Simulation summary

formula; symmetry; theory; remark; result; experiment
Mg₂(OH)₃Cl; R3̄m; PBE; -; volume 11.3 Å³ per atom; -
bismuth oxide (BiO₂); C2/c; HSE06+D3; -; computed band gap 2.58 eV; optical gap = 2.0 eV (at an unstated temperature)
indium molybdenum fluoride (InMoF₆); R3̄; r2SCAN+U; the magnetic order is undecided; net moment 0.38 μB per atom; -
cesium neptunium oxide (CsNpO₄); P4/mmm; r2SCAN; -; net moment 0.00 μB per atom; -
Ba₅O(O₂)₄; I4mm; r2SCAN; -; energy of formation -2.17 eV per atom; -
niobium rhenium nitride (Nb₂Re₂N₃); P6₃/mmc; PBE; -; "shear modulus 212 GPa; Young's modulus 528 GPa"; -
Li₂SiO₃; Cmc2₁; r2SCAN+D4; -; energy of formation -2.77 eV per atom; formation enthalpy = -1648.1 kJ/mol (298 K)
lanthanum rhodium phosphide (LaRhP); P6₃/mmc; r2SCAN; -; volume 20.7 Å³ per atom; -
CsBrF; I4/mmm; r2SCAN+rVV10; -; "density 4.31 g/cm³; energy above competing phases -20 meV/atom; cohesive energy 3.05 eV/atom"; -
Li4Mg3CdAs4; P-43m; r2SCAN; -; "density 3.59 g/cm³; energy above competing phases 1 meV/atom; cohesive energy 2.82 eV/atom"; -
nickel manganese oxide (Ni₂Mn₅O₁₂); P1̄; PBE; -; "largest atomic moment 2.36 μB; magnetisation 0.67 T; lead of parallel spins over the best other order -111.8 meV per magnetic atom"; -
neodymium iridium phosphide (Nd₂IrP₂); P6₃/mmc; r2SCAN; 4f moments left out; net moment 0.00 μB per atom; -
intermetallic ScHfFe₄; F4̄3m; r2SCAN; -; computed band gap 0.00 eV; -
K2PtI2F2; Immm; HSE06; -; computed band gap 1.13 eV; -
Cr2O3; R-3c; PBE+U; -; net moment 0.00 μB per atom; -
GaSe; P-6m2; PBE; -; net moment 0.00 μB per atom; -
thallium indium sulfide (TlInS₂); Cm; HSE06 with spin-orbit coupling; -; computed band gap 2.48 eV; TlInS2 (C2/c): band gap = 2.2 eV (indirect)
lanthanum platinum copper germanide (LaPt₂CuGe); P4/nmm; PBE; -; "density 11.45 g/cm³; cohesive energy 5.29 eV/atom; states at Fermi level 0.50 per eV per atom"; -
cesium bismuth indium oxide (CsBiIn₂O₆); P6₃/m; r2SCAN; -; bulk modulus 48 GPa; -
Pb₂TeO₅; C2/c; PBE; -; energy of formation -1.09 eV per atom; -
lithium nickel gallium oxide (Li₂NiGaO₄); P1̄; r2SCAN+U; -; energy of formation -1.88 eV per atom; -
U3Pd2Ga9; Immm; r2SCAN; -; volume 18.6 Å³ per atom; -
Ge₃As₂Te₃; Cm; r2SCAN+rVV10; -; energy of formation 0.02 eV per atom; -
thallium lutetium sulfide (TlLuS₂); R3̄m; r2SCAN+rVV10; -; "density 7.49 g/cm³; energy above competing phases -44 meV/atom; cohesive energy 4.96 eV/atom"; -
rubidium tungsten chloride (RbWCl₄); P4/mmm; r2SCAN+U+rVV10; -; computed least direct gap 2.63 eV; -
barium manganese phosphide (BaMn₂P₂); I4/mmm; HSE06; -; computed band gap 0.98 eV; -
NaHfON; P3m1; r2SCAN; -; energy of formation -2.19 eV per atom; -
Cs2NiFeO4; P-1; r2SCAN+U; -; energy of formation -1.32 eV per atom; -
intermetallic CeRh₂Al₅; Immm; PBE; -; net moment 0.09 μB per atom; -
intermetallic Ca₄Ga₃; P4/mmm; r2SCAN; -; "largest atomic moment 0.32 μB; magnetisation 0.06 T; size of the spin polarisation at Fermi level 51 %; lead of parallel spins over the best other order 28 meV per magnetic atom"; -
ScNpF8; P422; r2SCAN; -; "density 6.15 g/cm³; energy above competing phases 92 meV/atom; cohesive energy 5.31 eV/atom"; -
copper cobalt chromium oxide (Cu₂CoCrO₄); P3̄m1; r2SCAN+U; -; "density 6.07 g/cm³; energy above competing phases 14 meV/atom"; -